tetragonal LiBeAs [P4/nmm], ε_biax = +0.75% in the (110) plane by PBEsol+D3(BJ) -> mean atomic volume 13.7 Å³ per atom [observed: unstrained LiBeAs (P4/nmm): volume = 14.57 Å³/atom (diffraction)]
orthorhombic LiAuS [Fddd], biaxially strained by +3% in the (100) plane, cell otherwise fixed by HSE06@PBE -> theoretical bandgap 2.34 eV